Relaxed structures from a DFT study of Y on Mg's site in MgAl2O4 (Fd-3m)

They can include metastable forms and reference structures, such as a clean host or a free molecule. Learned potentials proposed many of the starting structures, and made any amorphous part.

A periodic cell (Al24Mg11O48Y, charge +1), relaxed in r2SCAN with forces of up to 0.29 eV/Å left:
84
Lattice="-8.0847 -4.0424 4.0424 -4.0424 4.0424 8.0847 -4.0424 8.0847 -4.0424" pbc="T T T"
Al -4.065 6.014 -2
O -5.979 6.153 -1.897
O -9.916 3.857 -0.195
O -4.167 6.151 -0.09
O -5.979 7.959 -0.092
Al -2.075 2.043 -0.026
Al -8.03 4.013 -0.025
Al -6.072 6.054 0.008
O -3.944 1.908 0.106
O -6.164 4.144 0.116
O -7.996 5.937 0.121
Mg -7.055 1.008 1
Y -11.115 5.043 1.007
Mg -7.078 9.098 1.006
O -3.941 0.115 1.903
O -10.226 1.938 1.896
O -2.113 1.904 1.901
O -7.99 4.154 1.903
O -6.165 5.942 1.916
Al -10.109 0.012 2.014
Al -2.075 -0.022 2.04
Al -4.042 2.025 2.02
Al -6.062 4.031 2.027
Al -8.032 6.08 2.046
O -8.204 -0.086 2.105
O -5.953 2.126 2.134
O -4.151 3.923 2.133
O -8.174 7.995 2.143
O -12.317 3.856 2.207
O -9.92 6.247 2.203
Mg -5.038 -1.004 3.018
Mg -9.081 3.016 3.041
Mg -5.054 7.074 3.028
O -8.27 -1.833 3.852
O -10.016 -0.085 3.918
O -4.151 2.129 3.93
O -5.951 3.925 3.934
O -9.981 7.994 3.947
Al -8.103 0.052 4.017
Al -6.057 2.015 4.037
Al -4.047 4.039 4.038
O -8.172 6.184 3.95
Al -8.079 8.095 4.044
Al -12.148 4.014 4.093
O -10.218 4.153 4.133
O -12.001 5.938 4.125
Al -10.077 6.081 4.092
O -6.173 8.192 4.149
O -6.177 0.086 4.155
O -7.966 1.916 4.156
O -7.964 10.023 4.158
Mg -7.072 5.042 5.05
Mg -11.116 9.097 5.045
Mg -11.123 1.009 5.067
O -7.966 0.085 5.945
O -6.175 1.916 5.947
O -12.007 4.144 5.959
O -3.923 4.159 5.967
O -10.207 5.941 5.959
O -7.975 8.192 5.95
Al -6.04 0.049 6.08
Al -8.084 2.015 6.065
Al -10.096 4.031 6.061
Al -12.115 6.054 6.05
O -14.019 6.154 6.144
O -12.213 7.958 6.144
O -9.987 2.125 6.169
O -8.189 3.926 6.171
O -5.972 6.187 6.15
Mg -9.105 -1.003 7.084
Mg -5.064 3.022 7.057
Mg -9.094 7.074 7.069
O -8.192 2.127 7.971
O -9.988 3.923 7.971
O -12.212 6.15 7.955
Al -10.102 2.024 8.079
Al -8.083 4.037 8.076
Al -14.122 6.014 8.056
O -10.22 0.114 8.181
O -12.015 1.91 8.179
O -6.155 4.16 8.197
Al -10.081 -0.021 10.048
O -10.221 1.905 10.009
Al -12.148 2.044 10.047

A periodic cell (Al24Mg11O48Y, charge -1), relaxed in r2SCAN with forces of up to 0.33 eV/Å left:
84
Lattice="-8.0847 -4.0424 4.0424 -4.0424 4.0424 8.0847 -4.0424 8.0847 -4.0424" pbc="T T T"
Al -4.058 6.033 -2.033
O -5.995 6.138 -1.917
O -9.86 3.802 -0.27
Al -8.027 3.996 -0.063
O -4.174 6.164 -0.126
O -5.992 7.935 -0.096
Al -6.084 6.055 -0.02
O -3.988 1.922 0.124
Al -2.085 2.083 0.11
O -6.167 4.151 0.095
O -8.007 5.94 0.094
Y -11.124 5.086 0.873
Mg -7.09 9.139 0.946
Mg -7.082 0.949 1.029
O -4.056 0.059 1.895
O -10.203 1.936 1.872
O -7.998 4.169 1.875
O -6.17 5.958 1.892
Al -4.146 1.981 2.034
Al -6.089 4.049 2.015
Al -8.046 6.106 2.012
Al -10.068 -0.007 2.055
Al -2.14 -0.027 2.053
O -2.356 1.827 2.069
O -6.023 2.144 2.126
O -4.2 3.934 2.097
O -8.138 8.026 2.14
O -8.174 -0.111 2.236
O -12.348 3.864 2.151
O -9.911 6.3 2.168
Mg -5.164 -1.053 3.022
Mg -9.077 3.024 3.018
Mg -5.02 7.057 3.024
O -10.088 0 3.911
O -4.231 2.111 3.895
O -5.966 3.968 3.904
O -8.15 6.187 3.928
Al -12.148 4.031 4.027
Al -4.007 4.014 3.97
Al -10.075 6.091 4.037
O -9.932 8.015 3.964
Al -8.048 8.099 4.039
Al -6.076 2.06 4.055
O -10.211 4.163 4.097
O -11.994 5.937 4.081
O -7.934 10.022 4.135
Al -8.124 0.066 4.156
O -6.187 0.137 4.21
O -7.962 1.967 4.18
O -6.13 8.169 4.168
O -8.565 -1.537 4.886
Mg -11.151 9.116 4.988
Mg -11.156 1.05 5.076
Mg -7.014 5.104 5.074
O -3.818 3.972 5.787
O -6.103 2.034 5.95
O -11.995 4.126 5.913
O -10.192 5.944 5.915
Al -14.063 8.006 5.903
O -7.957 8.194 5.934
Al -10.09 4.051 6.028
Al -12.09 6.028 6.01
Al -6.016 0.128 6.111
O -7.867 0.336 6.124
Al -8.025 2.127 6.081
O -9.978 2.171 6.129
O -13.963 6.09 6.104
O -12.151 7.905 6.102
O -8.187 4.003 6.153
O -5.919 6.172 6.276
Mg -9.036 -1.062 6.844
Mg -9.096 7.081 7.046
Mg -4.996 3.143 7.074
O -8.154 2.218 7.936
O -10.015 3.939 7.93
O -12.171 6.111 7.937
O -10.161 0.057 8.024
Al -10.062 1.991 8.006
Al -14.088 6.005 8.032
Al -8.114 4.069 8.084
O -11.981 1.888 8.178
O -6.191 4.187 8.239
O -10.014 1.801 9.818
Al -11.99 1.9 10.166

A periodic cell (Al52Mg25O104Y, charge +1), relaxed in r2SCAN:
182
Lattice="12.1271 4.0424 0 4.0424 0 12.1271 0 -12.1271 4.0424" pbc="T T T"
Mg 9.079 1.001 1.008
O 1.905 -2.112 1.906
O 9.986 -2.118 1.905
O 4.133 0.121 1.903
O 12.238 0.1 1.911
Al 2.027 -4.045 2.027
Al 8.076 -2.015 2.017
Al 6.064 -0.003 2.028
Al 12.103 1.967 2.048
O 3.932 -4.147 2.133
O 6.162 -1.907 2.131
O 7.965 -0.11 2.135
O 10.191 2.107 2.145
Mg 7.072 -5.044 3.025
Mg 11.103 -1.008 3.033
Mg 3.054 -1.029 3.051
O 6.171 -8.195 3.93
O 3.932 -5.955 3.931
O 11.943 -5.878 3.857
O 2.134 -4.149 3.931
O 10.191 -4.127 3.918
O 7.965 -1.909 3.93
O 6.162 -0.11 3.933
Al 8.081 -8.089 4.036
Al 2.028 -6.058 4.036
Al 10.05 -6.038 4.017
Al 4.047 -4.046 4.048
Al 12.103 -3.985 4.016
Al 6.064 -2.024 4.045
Al 8.075 -0.003 4.048
O 12.003 2.107 3.958
O 1.907 0.117 4.135
Al 10.088 2.006 4.06
O 4.135 -10.22 4.159
O 1.906 -7.991 4.158
O 10.014 -7.967 4.159
O 8.183 -6.175 4.152
O 5.955 -3.935 4.154
O 4.158 -2.14 4.162
O 12.24 -2.118 4.152
O 9.986 0.102 4.16
O 8.183 1.906 4.163
Mg 5.067 -7.059 5.049
Y 1.01 -11.115 5.055
Mg 9.082 -3.018 5.054
Mg 5.065 1.01 5.07
Mg 13.142 0.998 5.066
O 10.016 -6.182 5.944
O 12.247 -3.95 5.944
O 5.965 -10.214 5.952
O 8.183 -7.974 5.951
O 1.912 -6.16 5.95
O 4.155 -3.935 5.958
O 5.956 -2.134 5.957
O 8.189 0.106 5.959
O 9.988 1.904 5.965
Al 4.099 -10.078 6.088
Al 10.051 -8.11 6.088
Al 2.048 -8.027 6.087
Al 8.081 -6.058 6.068
Al 6.067 -4.044 6.065
Al 4.047 -2.026 6.068
Al 12.123 -2.016 6.068
Al 2.027 -0.005 6.067
Al 10.102 -0.005 6.067
Al 8.08 2.019 6.073
O 2.207 -9.919 6.248
O 11.943 -8.269 6.25
O 3.959 -8.167 6.187
O 6.179 -5.951 6.176
O 7.982 -4.155 6.171
O 2.133 -1.909 6.17
O 10.219 -1.918 6.172
O 3.931 -0.112 6.172
O 12.015 -0.114 6.175
Mg 7.074 -9.093 7.088
Mg 3.038 -5.049 7.081
Mg 11.101 -5.035 7.09
Mg 7.077 -1.018 7.073
O 3.959 -9.98 7.999
O 2.146 -8.169 7.999
O 10.19 -8.208 8
O 7.984 -5.954 7.971
O 6.181 -4.153 7.972
O 3.931 -1.909 7.978
O 12.02 -1.916 7.97
O 10.219 -0.115 7.972
Al 2.048 -10.08 8.14
Al 4.059 -8.065 8.102
Al 12.103 -8.11 8.141
Al 6.071 -6.058 8.09
Al 8.088 -4.043 8.082
Al 10.109 -2.022 8.083
Al 4.037 -0.004 8.08
Al 12.127 -0.001 8.082
Al 14.144 2.019 8.08
O 5.964 -7.966 8.206
O 4.161 -6.161 8.203
O 12.247 -6.182 8.176
O 9.994 -3.928 8.197
O 8.2 -2.135 8.187
O 5.951 0.113 8.184
O 14.038 0.111 8.191
O 12.234 1.911 8.19
Mg 9.083 -7.071 9.109
Mg 5.053 -3.042 9.081
Mg 13.137 -3.016 9.107
Mg 9.109 1.013 9.083
O 4.159 -7.963 10.007
O 12.24 -7.974 10.008
O 5.959 -6.167 10.002
O 14.039 -6.175 10.008
O 8.2 -3.939 9.991
O 10.004 -2.135 9.991
O 4.158 0.118 10.013
O 12.234 0.111 9.991
O 14.03 1.908 9.986
Al 6.067 -8.078 10.116
Al 4.046 -6.052 10.11
Al 12.123 -6.058 10.109
Al 10.108 -4.043 10.104
Al 8.1 -2.034 10.091
Al 6.087 -0.023 10.051
Al 14.146 0.003 10.102
Al 12.123 2.019 10.099
O 6.174 -9.99 10.226
O 7.974 -8.195 10.226
O 10.22 -5.954 10.209
O 12.019 -4.154 10.207
O 3.933 -4.139 10.218
O 6.186 -1.933 10.193
O 14.26 -1.899 10.217
O 7.999 -0.12 10.193
O 10.213 2.134 10.216
Mg 3.031 -9.08 11.117
Mg 11.11 -9.1 11.119
Mg 7.083 -5.053 11.115
Mg 11.118 -1.011 11.108
Mg 15.14 3.012 11.097
O 6.247 -0.182 11.943
O 7.972 -9.994 12.028
O 6.175 -8.193 12.028
O 14.26 -8.196 12.019
O 3.929 -5.942 12.016
O 12.016 -5.949 12.011
O 10.219 -4.154 12.01
O 7.999 -1.933 12.005
O 14.257 -0.097 12.016
O 12.02 2.135 12.013
Al 6.069 -10.097 12.127
Al 8.089 -8.08 12.127
Al 10.109 -6.061 12.124
Al 4.035 -4.042 12.122
Al 12.124 -4.036 12.12
Al 6.088 -2.074 12.104
Al 14.143 -2.01 12.123
Al 8.14 -0.021 12.102
O 4.152 -10.216 12.226
O 10 -7.972 12.236
O 8.199 -6.169 12.236
O 5.953 -3.941 12.241
O 14.032 -3.92 12.227
O 4.16 -2.11 12.247
O 12.232 -2.124 12.232
O 10.007 0.115 12.238
Mg 5.055 -7.056 13.126
Mg 13.126 -7.076 13.123
Mg 9.108 -3.044 13.138
O 8.204 -7.964 14.033
O 10.001 -6.168 14.036
O 12.226 -3.923 14.029
O 5.944 -10.222 14.058
Al 4.016 -10.08 14.092
Al 10.111 -8.078 14.144
Al 8.091 -6.057 14.144
Al 14.131 -4.023 14.131
O 3.919 -8.168 14.233
O 14.233 -5.938 14.233
O 12.021 -8.194 14.259
O 6.177 -5.954 14.26
Mg 7.094 -9.074 15.138
Al 10.111 -10.099 16.163

A periodic cell (Al24Mg11O48Y, charge +1), relaxed in HSE06:
84
Lattice="-8.0847 -4.0424 4.0424 -4.0424 4.0424 8.0847 -4.0424 8.0847 -4.0424" pbc="T T T"
Al -4.065 6.016 -2.001
O -5.977 6.156 -1.897
O -9.922 3.863 -0.187
O -4.167 6.153 -0.092
O -5.976 7.957 -0.092
Al -2.072 2.043 -0.025
Al -8.032 4.015 -0.023
Al -6.072 6.053 0.006
O -3.94 1.909 0.108
O -6.166 4.143 0.115
O -7.995 5.938 0.12
Mg -7.057 1.008 0.999
Y -11.116 5.044 1.006
Mg -7.078 9.097 1.006
O -3.937 0.116 1.9
O -10.226 1.938 1.897
O -2.114 1.905 1.901
O -7.99 4.152 1.905
O -6.167 5.942 1.915
Al -2.071 -0.02 2.04
Al -4.042 2.026 2.021
Al -6.062 4.031 2.027
Al -8.033 6.078 2.044
O -8.205 -0.086 2.109
O -5.953 2.126 2.134
O -4.152 3.923 2.135
O -8.176 7.992 2.143
O -12.31 3.863 2.2
O -9.925 6.238 2.196
Mg -5.036 -1.001 3.015
Mg -9.078 3.012 3.044
Mg -5.052 7.073 3.029
O -8.262 -1.841 3.86
O -10.014 -0.086 3.917
O -4.152 2.129 3.93
O -5.952 3.925 3.933
O -8.175 6.184 3.947
O -9.979 7.992 3.946
Al -8.102 0.047 4.02
Al -6.057 2.015 4.036
Al -4.049 4.038 4.039
Al -8.079 8.094 4.043
Al -12.146 4.015 4.091
O -10.218 4.152 4.132
O -12.003 5.937 4.127
Al -10.079 6.078 4.089
O -6.173 8.195 4.147
O -6.176 0.087 4.156
O -7.965 1.911 4.158
O -7.965 10.023 4.157
Mg -11.117 9.097 5.044
Mg -11.123 1.008 5.065
Mg -7.072 5.044 5.051
O -7.966 0.087 5.946
O -6.177 1.91 5.945
O -7.975 8.195 5.95
O -12.007 4.143 5.956
O -3.925 4.159 5.967
O -10.207 5.942 5.955
Al -6.042 0.043 6.081
Al -8.087 2.016 6.065
Al -10.095 4.031 6.06
Al -12.116 6.053 6.051
O -14.02 6.155 6.145
O -12.215 7.957 6.146
O -9.988 2.126 6.17
O -8.189 3.925 6.17
O -5.969 6.188 6.153
Mg -9.107 -1.001 7.087
Mg -5.067 3.02 7.055
Mg -9.093 7.073 7.07
O -8.192 2.129 7.97
O -9.988 3.923 7.97
O -12.215 6.153 7.955
Al -10.102 2.026 8.08
Al -8.083 4.039 8.073
Al -14.124 6.016 8.057
O -10.222 0.117 8.186
O -12.014 1.909 8.182
O -6.155 4.16 8.198
O -10.221 1.904 10.008
Al -10.083 -0.02 10.051
Al -12.147 2.044 10.05
Al -14.152 4.055 10.098

A periodic cell (Al24Mg11O48Y, net moment 1 μB), relaxed in HSE06:
84
Lattice="-8.0847 -4.0424 4.0424 -4.0424 4.0424 8.0847 -4.0424 8.0847 -4.0424" pbc="T T T"
Al -2.026 4.05 -2.018
Al -4.055 6.045 -2.018
O -5.967 6.147 -1.903
O -9.897 3.799 -0.193
O -4.153 6.164 -0.104
O -5.962 7.962 -0.092
Al -2.095 2.033 -0.013
Al -8.017 4.015 -0.03
Al -6.047 6.054 0.002
O -3.963 1.896 0.117
O -6.145 4.131 0.119
O -7.91 5.937 0.124
Mg -7.046 0.993 1.013
Y -11 5.115 0.953
Mg -7.079 9.099 0.987
O -3.976 0.082 1.931
O -10.213 1.924 1.898
O -2.16 1.894 1.915
O -7.987 4.157 1.904
O -6.145 5.939 1.927
Al -2.081 -0.028 2.04
Al -4.065 2.002 2.037
Al -6.058 4.034 2.024
Al -8.015 6.093 2.04
O -8.201 -0.1 2.123
O -5.967 2.139 2.138
O -4.159 3.917 2.132
O -8.159 8.006 2.149
O -12.321 3.881 2.165
O -9.895 6.264 2.249
Mg -9.085 3.018 3.038
Mg -5.044 7.082 3.025
Mg -5.133 -1.087 3.095
O -8.342 -1.861 3.891
O -10.03 -0.082 3.921
O -4.163 2.143 3.94
O -5.959 3.932 3.935
Al -8.097 0.031 4.033
Al -6.07 2.041 4.048
Al -4.05 4.037 4.036
O -8.154 6.197 3.96
O -9.97 8.014 3.958
Al -8.072 8.101 4.049
Al -12.138 4.032 4.052
O -10.211 4.159 4.131
O -11.996 5.949 4.127
Al -10.069 6.092 4.093
O -6.174 0.187 4.168
O -7.989 1.922 4.168
O -6.16 8.191 4.153
O -7.955 10.012 4.15
Mg -11.126 9.113 5.043
Mg -11.136 1.005 5.062
Mg -7.073 5.043 5.058
O -12.004 4.143 5.937
O -10.201 5.947 5.948
O -7.964 0.089 5.952
O -6.185 1.937 5.971
O -3.921 4.157 5.973
Al -12.113 6.049 6.045
O -7.971 8.203 5.952
Al -6.031 0.06 6.079
Al -8.09 2.021 6.064
Al -10.099 4.034 6.05
O -14.009 6.142 6.13
O -12.205 7.953 6.14
O -10 2.124 6.158
O -8.203 3.93 6.17
O -5.982 6.189 6.153
Mg -9.11 -1.023 7.067
Mg -5.063 3.035 7.083
Mg -9.086 7.071 7.065
O -10.005 3.923 7.949
O -12.187 6.134 7.948
Al -10.116 2.014 8.05
O -8.204 2.121 7.951
Al -8.108 4.022 8.093
Al -14.109 6.004 8.054
O -10.232 0.088 8.163
O -12.039 1.896 8.174
O -6.202 4.143 8.202
O -10.215 1.901 9.896
Al -10.075 -0.015 10.046
Al -12.137 2.034 10.071

A periodic cell (Al24Mg11O48Y, charge -1), relaxed in HSE06 with forces of up to 0.13 eV/Å left:
84
Lattice="-8.0847 -4.0424 4.0424 -4.0424 4.0424 8.0847 -4.0424 8.0847 -4.0424" pbc="T T T"
Al -4.058 6.037 -2.033
O -5.994 6.14 -1.917
O -9.871 3.813 -0.253
Al -8.033 3.999 -0.058
O -4.174 6.168 -0.126
O -5.991 7.936 -0.096
Al -6.084 6.057 -0.02
O -3.981 1.923 0.122
Al -2.078 2.078 0.103
O -6.172 4.151 0.095
O -8.006 5.94 0.095
Y -11.131 5.092 0.878
Mg -7.089 9.138 0.949
Mg -7.085 0.951 1.026
O -4.05 0.058 1.894
O -10.206 1.937 1.874
O -7.996 4.166 1.877
O -6.17 5.958 1.893
Al -4.145 1.981 2.032
Al -6.089 4.048 2.016
Al -8.048 6.102 2.013
Al -10.069 -0.005 2.053
Al -2.135 -0.026 2.052
O -2.355 1.826 2.066
O -6.021 2.142 2.124
O -12.338 3.872 2.147
O -4.199 3.933 2.097
O -8.141 8.023 2.14
O -8.177 -0.111 2.23
O -9.917 6.287 2.161
Mg -5.161 -1.053 3.019
Mg -9.076 3.021 3.02
Mg -5.02 7.057 3.028
O -10.087 0.001 3.908
O -4.23 2.109 3.894
O -5.966 3.967 3.904
O -8.152 6.188 3.927
Al -12.146 4.033 4.026
Al -4.007 4.015 3.968
Al -10.076 6.087 4.033
O -9.932 8.011 3.961
Al -8.049 8.1 4.039
Al -8.118 0.06 4.149
Al -6.076 2.058 4.053
O -10.21 4.16 4.1
O -11.993 5.937 4.084
O -7.938 10.024 4.135
O -6.184 0.134 4.209
O -7.962 1.959 4.179
O -6.132 8.173 4.166
O -8.559 -1.54 4.884
Mg -11.15 9.115 4.988
Mg -11.156 1.052 5.075
Mg -7.015 5.103 5.073
O -3.821 3.971 5.781
O -6.1 2.029 5.947
O -11.996 4.127 5.911
O -10.193 5.944 5.912
Al -14.067 8.01 5.911
O -7.959 8.199 5.933
Al -10.089 4.05 6.029
Al -12.091 6.03 6.011
Al -6.017 0.122 6.109
O -7.867 0.332 6.121
Al -8.021 2.123 6.079
O -9.975 2.17 6.129
O -13.965 6.095 6.109
O -12.155 7.906 6.105
O -8.186 3.999 6.154
O -5.925 6.178 6.272
Mg -9.037 -1.062 6.847
Mg -9.095 7.083 7.046
Mg -4.997 3.143 7.07
O -8.153 2.218 7.934
O -10.013 3.941 7.929
O -12.177 6.116 7.937
O -10.161 0.058 8.031
Al -10.063 1.992 8.004
Al -14.091 6.009 8.037
Al -8.113 4.07 8.085
O -11.982 1.89 8.192
O -6.189 4.185 8.24
O -10.014 1.805 9.813
Al -11.985 1.896 10.185

A periodic cell (Al24Mg11O48Y, charge +1), relaxed in DD-RSH-CAM:
84
Lattice="-8.0847 -4.0424 4.0424 -4.0424 4.0424 8.0847 -4.0424 8.0847 -4.0424" pbc="T T T"
Al -4.065 6.017 -2.001
O -5.974 6.159 -1.894
O -9.921 3.861 -0.189
O -4.171 6.156 -0.096
O -5.973 7.953 -0.096
Al -2.072 2.043 -0.026
Al -8.032 4.015 -0.023
Al -6.072 6.053 0.006
O -3.935 1.906 0.111
O -6.172 4.146 0.119
O -7.992 5.935 0.123
Mg -7.058 1.008 0.999
Y -11.116 5.045 1.006
Mg -7.077 9.096 1.006
O -3.931 0.119 1.897
O -10.229 1.935 1.894
O -2.117 1.901 1.898
O -7.987 4.155 1.902
O -6.172 5.939 1.912
Al -2.071 -0.021 2.04
Al -4.043 2.026 2.021
Al -6.062 4.031 2.026
Al -8.034 6.078 2.044
O -8.209 -0.09 2.112
O -5.949 2.13 2.137
O -4.156 3.92 2.138
O -8.18 7.989 2.147
O -12.311 3.861 2.202
O -9.923 6.24 2.199
Mg -5.035 -1 3.014
Mg -9.077 3.011 3.045
Mg -5.052 7.073 3.029
O -8.264 -1.839 3.858
O -10.01 -0.09 3.912
O -4.156 2.132 3.927
O -5.948 3.922 3.929
O -8.179 6.188 3.944
O -9.975 7.989 3.943
Al -8.102 0.047 4.02
Al -6.057 2.016 4.036
Al -4.048 4.038 4.039
Al -8.078 8.094 4.044
Al -12.146 4.014 4.09
O -10.22 4.155 4.136
O -11.999 5.934 4.13
Al -10.079 6.078 4.088
O -6.179 0.09 4.159
O -7.962 1.906 4.161
O -6.176 8.2 4.151
O -7.962 10.02 4.16
Mg -11.116 9.096 5.045
Mg -11.123 1.008 5.064
Mg -7.072 5.046 5.051
O -7.963 0.09 5.943
O -6.18 1.905 5.942
O -7.971 8.2 5.946
O -12.004 4.147 5.951
O -3.922 4.162 5.963
O -10.211 5.939 5.95
Al -6.042 0.043 6.081
Al -8.087 2.016 6.065
Al -10.095 4.032 6.06
Al -12.116 6.053 6.051
O -14.016 6.159 6.149
O -12.218 7.953 6.15
O -9.985 2.13 6.173
O -8.193 3.922 6.174
O -5.966 6.192 6.156
Mg -9.108 -1 7.087
Mg -5.068 3.019 7.054
Mg -9.093 7.073 7.07
O -8.196 2.132 7.967
O -9.984 3.92 7.966
O -12.218 6.157 7.951
Al -10.101 2.026 8.079
Al -8.083 4.039 8.074
Al -14.124 6.017 8.057
O -10.225 0.12 8.191
O -12.011 1.906 8.187
O -6.159 4.163 8.2
O -10.225 1.901 10.005
Al -10.083 -0.021 10.052
Al -12.148 2.044 10.051
Al -14.152 4.055 10.097

A periodic cell (Al24Mg11O48Y, charge -1), relaxed in DD-RSH-CAM:
84
Lattice="-8.0847 -4.0424 4.0424 -4.0424 4.0424 8.0847 -4.0424 8.0847 -4.0424" pbc="T T T"
Al -4.06 6.038 -2.03
O -5.992 6.146 -1.909
O -9.87 3.814 -0.247
Al -8.035 4 -0.055
O -4.18 6.171 -0.125
O -5.988 7.933 -0.1
Al -6.086 6.058 -0.018
O -3.976 1.916 0.126
Al -2.078 2.078 0.101
O -6.178 4.155 0.099
O -8.003 5.937 0.102
Y -11.14 5.099 0.883
Mg -7.083 0.958 1.023
Mg -7.087 9.136 0.954
O -4.043 0.06 1.889
O -10.21 1.938 1.875
O -7.989 4.166 1.88
O -6.175 5.953 1.891
Al -4.137 1.979 2.034
Al -6.086 4.046 2.017
Al -8.047 6.101 2.017
Al -10.074 -0.001 2.055
Al -2.133 -0.025 2.052
O -2.355 1.821 2.058
O -6.009 2.143 2.127
O -4.2 3.93 2.101
O -8.146 8.019 2.146
O -8.185 -0.107 2.227
O -12.339 3.867 2.158
O -9.911 6.287 2.17
Mg -5.155 -1.056 3.011
Mg -9.073 3.02 3.025
Mg -5.024 7.062 3.027
O -10.088 0.002 3.903
O -4.228 2.109 3.889
O -5.961 3.959 3.9
O -8.155 6.194 3.927
Al -12.146 4.031 4.031
Al -4.005 4.011 3.965
Al -10.074 6.087 4.038
O -9.931 8.008 3.956
Al -8.052 8.103 4.041
Al -8.118 0.061 4.146
Al -6.071 2.054 4.053
O -10.211 4.162 4.106
O -11.987 5.931 4.086
O -7.935 10.023 4.141
O -6.186 0.134 4.211
O -7.955 1.953 4.182
O -6.139 8.183 4.169
O -8.568 -1.53 4.877
Mg -11.147 9.113 4.993
Mg -11.156 1.052 5.072
Mg -7.02 5.096 5.072
O -3.82 3.976 5.769
O -6.102 2.021 5.941
O -11.993 4.134 5.91
O -10.197 5.94 5.911
O -7.961 8.207 5.931
Al -10.089 4.049 6.032
Al -12.093 6.033 6.01
Al -6.018 0.118 6.107
O -7.862 0.332 6.112
Al -8.02 2.116 6.08
O -9.973 2.172 6.134
O -13.963 6.104 6.114
O -12.163 7.905 6.111
O -8.189 3.989 6.158
O -5.929 6.185 6.269
Mg -9.039 -1.059 6.843
Mg -9.095 7.082 7.05
Mg -4.995 3.138 7.062
O -8.154 2.217 7.929
O -10.006 3.938 7.927
O -12.183 6.122 7.934
O -10.163 0.061 8.034
Al -10.059 1.991 8.002
Al -14.093 6.015 8.041
Al -8.11 4.064 8.085
O -11.978 1.885 8.182
O -6.19 4.186 8.244
O -10.02 1.805 9.801
Al -10.028 -0.07 9.957
Al -11.988 1.897 10.159

A periodic cell (Al24Mg11O48Y, net moment 1 μB), relaxed in DD-RSH-CAM with forces of up to 0.15 eV/Å left:
84
Lattice="-8.0847 -4.0424 4.0424 -4.0424 4.0424 8.0847 -4.0424 8.0847 -4.0424" pbc="T T T"
Al -2.026 4.049 -2.015
Al -4.06 6.045 -2.021
O -5.973 6.146 -1.897
O -9.887 3.783 -0.183
O -4.162 6.17 -0.111
O -5.961 7.958 -0.098
Al -2.094 2.034 -0.009
Al -8.016 4.009 -0.027
Al -6.053 6.054 0
O -3.958 1.895 0.118
O -6.153 4.133 0.122
O -7.91 5.931 0.137
Mg -7.045 0.988 1.013
Y -10.986 5.123 0.955
Mg -7.075 9.101 0.989
O -3.973 0.085 1.925
O -10.214 1.916 1.897
O -2.172 1.892 1.914
O -7.981 4.158 1.905
O -6.15 5.937 1.924
Al -2.082 -0.03 2.036
Al -4.065 2.002 2.037
Al -6.058 4.033 2.027
Al -8.01 6.097 2.044
O -8.199 -0.109 2.134
O -5.962 2.139 2.143
O -4.166 3.916 2.134
O -12.333 3.874 2.153
O -9.885 6.275 2.246
O -8.155 8.009 2.157
Mg -9.083 3.013 3.041
Mg -5.042 7.081 3.026
Mg -5.14 -1.093 3.092
O -8.355 -1.855 3.911
O -10.031 -0.079 3.915
O -4.166 2.147 3.938
O -5.954 3.927 3.933
Al -8.099 0.028 4.04
Al -6.068 2.038 4.049
Al -12.143 4.031 4.048
Al -4.049 4.038 4.036
O -8.157 6.2 3.958
O -9.967 8.012 3.955
Al -8.071 8.102 4.05
O -10.215 4.162 4.129
O -11.993 5.944 4.122
Al -10.067 6.095 4.09
O -6.174 0.191 4.181
O -7.983 1.915 4.172
O -6.161 8.195 4.158
O -7.953 10.005 4.155
Mg -11.13 9.111 5.041
Mg -11.141 1.008 5.058
Mg -7.069 5.047 5.06
O -12.002 4.147 5.928
O -10.206 5.946 5.938
O -7.97 8.208 5.948
O -7.963 0.099 5.953
O -6.184 1.934 5.969
Al -10.1 4.035 6.046
O -3.913 4.164 5.978
Al -12.114 6.047 6.044
Al -6.026 0.066 6.083
Al -8.089 2.022 6.064
O -14.003 6.146 6.134
O -12.211 7.95 6.144
O -10 2.128 6.159
O -8.208 3.927 6.167
O -5.975 6.193 6.16
Mg -9.114 -1.023 7.063
Mg -5.063 3.037 7.086
Mg -9.089 7.071 7.064
O -8.206 2.126 7.942
O -10 3.923 7.939
O -12.184 6.131 7.942
Al -10.116 2.014 8.044
Al -8.109 4.023 8.089
Al -14.106 6 8.056
O -10.237 0.088 8.165
O -12.037 1.891 8.175
O -6.213 4.145 8.204
O -10.21 1.901 9.871
Al -10.072 -0.011 10.047
Al -12.13 2.035 10.076
